Computed values

spinel CuIr2S4 by PBE -> average volume per atom 17.5 Å³/atom [lab value: volume = 17.05 Å³/atom (295 K, diffraction)]
MoSeTe (P6_3mc) by CHGNet 0.3.0+D3(BJ) (machine-learned potential) -> average volume per atom 21.8 Å³/atom
ordered In0.25Ga0.75Se (P3m1), -1% (0001) biaxial strain by PBE+D3(BJ) -> average volume per atom 25.2 Å³/atom
PtPd2NiSi4 (Pm), +0.75% biaxial strain in the (001) plane by SevenNet-l3i5 (machine-learned potential) -> average volume per atom 14.6 Å³/atom
Mo2NiCo (P3m1) by MACE-MPA-0 (machine-learned potential) -> average volume per atom 13.5 Å³/atom
CsCl-type LiHg (Pm-3m) by PET-OMat-S (machine-learned potential) -> average volume per atom 18.5 Å³/atom [lab value: volume = 17.76 Å³/atom (diffraction)]
NbPBr (P-6m2) by LDA -> average volume per atom 19.1 Å³/atom
TaNbN (Cm), +0.8% biaxial strain in the (001) plane by PBEsol -> average volume per atom 13.3 Å³/atom